DFT results

formula & theory & average volume per atom [Å³ per atom] & experiment \\
\hline
tetragonal molybdenum(IV) oxide & HSE06 & 11.1 & volume = 11.02 Å³/atom (diffraction) \\